DFT results

CaBe2Ge2-type Pt₂SrAs₂ by PBEsol → formation energy from the elements -0.78 eV per atom
Pd by PBE → bulk modulus K 169 GPa [experiment: bulk modulus = 195 GPa (fcc, 0 K)]
SnGe₃Si₂N₈ (space group No. 6), +2.4% axial strain in the [100] direction by MACE-MPA-0 (machine-learned potential) → strain-induced change in total energy 3.189 meV atom⁻¹, uniaxial stress (+ tensile, − compressive) 3.442 GPa
YOBiS₂ (space group No. 129) by PBE (remark: doubtful: the k-points may have missed a band edge, or a crossing of bands) → calculated energy band gap 0.83 eV
Bi₄CrMo (space group No. 5) by LDA (remark: doubtful: it includes the strain energy of another functional's geometry) → formation energy from the elements 0.47 eV per atom
SnCo₂CaO₆ (space group No. 155) by PET-OMat-S (machine-learned potential) → cell volume per atom 10.3 Å^3/atom
ZnHg₂Te₃ (space group No. 5), -1% biaxial strain parallel to (001) by GLLB-SC (remark: doubtful) → directional harmonic mean hole mass ⟨1/mh*⟩⁻¹ 0.547 m_0
Sb2Te3 (space group Pnma), +2% biaxial strain in the (100) plane by r2SCAN0 (remark: doubtful) → calculated energy band gap 1.56 eV [experiment: unstrained Sb2Te3 (R-3m): band gap = 0.3 eV (300 K)]
Sn₂In₂Cu (space group No. 139) by PBEsol → calculated energy band gap 0.00 eV
ScInCu₂O₄ (space group No. 164), constrained to the Cu₂InAlO₄ lattice by SevenNet-l3i5 (machine-learned potential) → VRH shear modulus G 30.63 GPa, Hill-averaged Young's modulus 87.39 GPa, elastic constant C11 238.5 GPa, elastic constant C12 138.8 GPa, elastic constant C13 162.0 GPa, elastic constant C33 493.6 GPa
Ga₆Ni₇Sc₄ (space group No. 229) by PBE → largest local spin magnetic moment μ_spin 0.000 μ_B
Sc₂SeTe₂, free-standing 2D crystal by HSE06 → calculated energy band gap 1.03 eV
Cu₄AuY (space group No. 216), (001)-plane biaxial strain: +4.5%, cell clamped out of plane by PBEsol → electronic density of states near the Fermi level (within about 0.2 eV) 0.579 states/eV per atom
Th2P2SeS (space group P21/m), at 3 GPa by PBEsol → electronic density of states near the Fermi level (within about 0.4 eV) 0.300 states/eV per atom
monoclinic ZrO2 (space group P21/c) by vdW-DF-C09 → formation energy from the elements -3.76 eV per atom [experiment: formation enthalpy = -3.804 eV/atom (monoclinic)]
Ti₃HfO₈ (space group No. 12), +2.4% biaxial strain parallel to (001) by GFN1-xTB (tight binding) → cell volume per atom 9.9 Å^3/atom
ZnNb₃ (space group No. 25) by PBE → formation energy from the elements 0.13 eV per atom
BiInNi₄ (space group No. 187), at 8 GPa by PBEsol → electronic density of states near the Fermi level (within about 0.2 eV) 0.676 states/eV per atom
BiSn₂ScO₆ (space group No. 44), at 6 GPa by PBE → a-axis length 5.886 Å, unit cell dimension b 8.159 Å, c-axis lattice parameter 5.958 Å, crystal density 6.818 g cm⁻³, mean NN distance 2.068 Å, min. O–1NN distance 1.969 Å
PtSe₂, free-standing 2D crystal by LDA → calculated energy band gap 1.42 eV
λ-MnO₂ by PBE → a-axis length 8.137 Å, crystal density 4.288 g cm⁻³, mean NN distance 1.921 Å, shortest interatomic distance involving Mn 1.921 Å [experiment: a = 8.041 Å (λ (spinel type), Li removed by acid leaching); MnO2 (phase not stated): density = 4.83 g/cm³ (293 K)]
VCrO₃ (space group No. 146) by PBE → crystal density 5.095 g cm⁻³, mean NN distance 1.963 Å, a-axis length 4.951 Å, c-axis lattice parameter 13.90 Å, avg. NN distance at the Cr site (6 neighbors) 2.008 Å
NaAgCl2 (space group P3m1) by vdW-DF2 (remark: doubtful) → directional harmonic mean hole mass ⟨1/mh*⟩⁻¹ 1.750 m_0
GeBi2Te4, sheet by r2SCAN → E_vac − E_VBM 5.37 eV
NiMoSi (space group No. 216) by PBE → bulk modulus K 178 GPa
Cd₂PbSSe₂ (space group No. 164) by PET-MAD-S 1.6 (machine-learned potential) (remark: without LO-TO splitting) → highest Γ-point phonon frequency 222 cm^-1
rhombohedral BiFeO3 (space group R3c), -3% uniaxial strain along [1-100], other dimensions held by PBEsol (remark: doubtful) → strain-induced change in total energy 8.594 meV atom⁻¹
HfO₂ (space group No. 137) by GW (G0W0@PBE) → calculated smallest direct gap 6.393 eV [experiment: HfO2 (monoclinic, P21/c): smallest direct gap = 5.61 eV (powder, 300 K, diffuse reflectance)]
Zr6MnTe2 (space group P-62m) by PBE → electronic density of states near the Fermi level (within about 0.2 eV) 0.830 states/eV per atom, spin polarisation near the Fermi level -15.63 %, largest local spin magnetic moment μ_spin 1.417 μ_B
SnHf₂GeO₈ (space group No. 35) by rSCAN → cell volume per atom 11.5 Å^3/atom
MnLi₄F₇ (space group No. 216) by PBEsol → magnetization M 0.33 Bohr magnetons per atom
AlLi₂Ti (space group No. 225) by BLYP → formation energy from the elements 0.00 eV per atom